Task: estimate the PBEsol result for the (0001) surface of C40 NbSi2 (space group P6222) (8.8 Å film).
Answer: mean distance to the nearest neighbour 2.564 Å, distance between the film's outermost nuclei 6.602 Å and shortest distance between two atoms 2.541 Å

Q: What does PBE give for Mg₄SiSn (space group No. 123)?
A: The lattice constant a is 4.643 Å, the lattice constant c is 6.622 Å, the density is 2.839 g/cm³, the mean distance to the nearest neighbour is 2.822 Å and the mean distance from Sn to its 8 nearest neighbours is 2.897 Å.

Task: estimate the LDA result for the (0001) surface of alpha-Ga2O3 (space group R-3c) (9.1 Å film).
Answer: ionization potential 7.2 eV

Q: What does LDA give for the point defect In_Sn in GeO₄Sn (space group No. 119) (1/5 substitution)?
A: The net spin moment of the cell is 1 μB and the largest spin moment on one atom is 0.165 μB.

Task: estimate the HSEsol result for the (112̄0) surface plane of Al₂AsP (space group No. 156) (film thickness 11.9 Å).
Answer: electron affinity 3.7 eV

Q: What does PBE give for the (010) surface plane of VW (space group No. 65) (film thickness 8.8 Å) (remark: doubtful: it includes the strain energy of another functional's geometry)?
A: The surface energy is 2.8 J/m2.

Task: estimate the LDA result for the (001) surface plane of B20 cobalt monogermanide (space group No. 198) (film thickness 4.6 Å).
Answer: work function 4.6 eV

Q: What does PBEsol give for the point defect Cr_Al in CsCl-type cobalt aluminide (1/16 substitution)?
A: The density of states within about 0.4 eV of the Fermi level is 0.607 states/eV per atom, the spin polarisation near the Fermi level is 27.30 %, the net spin moment of the cell is 3.622 μB and the largest spin moment on one atom is 1.995 μB.

Task: estimate the RPBE result for the (10-11) surface of hcp Rh (space group P63/mmc) (8.2 Å film).
Answer: density of states within about 0.2 eV of the Fermi level 1.753 states/eV per atom

Q: What does PET-MAD-S 1.6 (machine-learned potential) give for AsNbSi (space group No. 129)?
A: The volume is 16 Å³/atom.
When it is measured, the volume is 16.04 Å³/atom (diffraction).

Q: What does r2SCAN give for the point defect As_C (site 3 of 5) in C₅GeSi₆ (space group No. 8) (1/15 substitution)?
A: The substitution energy is 1.6 eV.

Q: What does PET-OMat-S (machine-learned potential) give for BNa₃S₂Se (space group No. 15)?
A: The volume is 23 Å³/atom.

Q: What does PBE give for the point defect Ga_Si (site 3 of 3) in Ge₃Si₃Sn₂ (space group No. 156) (1/12 substitution) (remark: doubtful: it includes the strain energy of another functional's geometry)?
A: The substitution energy is -0.2 eV.

Q: What does r2SCAN+D3(BJ) give for a sheet of WSeTe (space group R3m) (1 layer)?
A: The calculated band gap is 1.5 eV.

Q: What does PBEsol give for a (101̄0)-cut slab of Ag₃In (ca. 8 Å thick, outermost indium exchanged for tin)?
A: The mean distance to the nearest neighbour is 2.827 Å, the height between the outermost atoms is 6.010 Å and the distance from a replaced site to the nearest atom of the rest of the film is 2.883 Å.

Q: What does r2SCAN give for the point defect Cd_Ir in GeIrLa (space group No. 109) (1/10 substitution)?
A: The substitution energy is 1.1 eV.

Task: estimate the r2SCAN+SOC result for wurtzite InAs (space group P63mc) (remark: doubtful: it includes the strain energy of another functional's geometry).
Answer: formation energy -0.4 eV/atom
In the lab, InAs (F-43m) shows a formation enthalpy of -58.6 kJ/mol (298 K).

Q: What does PBEsol give for the neutral point defect Oᵢ in O₆Pb₂SnTi (space group No. 107) (supercell size: 30 atoms)?
A: The largest shift of a host atom is 0.586 Å.

Task: estimate the vdW-DF-C09 result for InSe₄V (space group No. 31).
Answer: density of states within about 0.4 eV of the Fermi level 0.553 states/eV per atom

Q: What does PBE give for CoH₅LiSc (space group No. 129)?
A: The lattice constant a is 4.511 Å and the lattice constant c is 6.568 Å.

Task: estimate the PBEsol result for AgCsI₆RbSb (space group No. 99).
Answer: density 4.801 g/cm³, mean distance to the nearest neighbour 3.133 Å, lattice constant a 5.891 Å, lattice constant c 12.05 Å, mean distance from Cs to its 12 nearest neighbours 4.203 Å and mean distance from Rb to its 12 nearest neighbours 4.245 Å

Q: What does r2SCAN give for BiNaO₂ (space group No. 141)?
A: The density is 7.463 g/cm³, the mean distance to the nearest neighbour is 2.402 Å, the lattice constant a is 4.796 Å, the lattice constant c is 10.21 Å and the mean distance from O to its 6 nearest neighbours is 2.453 Å.

Task: estimate the HSE06@PBE result for an ultrathin sheet of GaInSe₂ (space group No. 156) (3-layer).
Answer: calculated smallest direct gap 1.463 eV

Q: What does PBEsol give for E-phase NiSiTi?
A: The volume is 13 Å³/atom.
Experiment gives NiSiTi (Pnma) a volume of 13.19 Å³/atom (diffraction).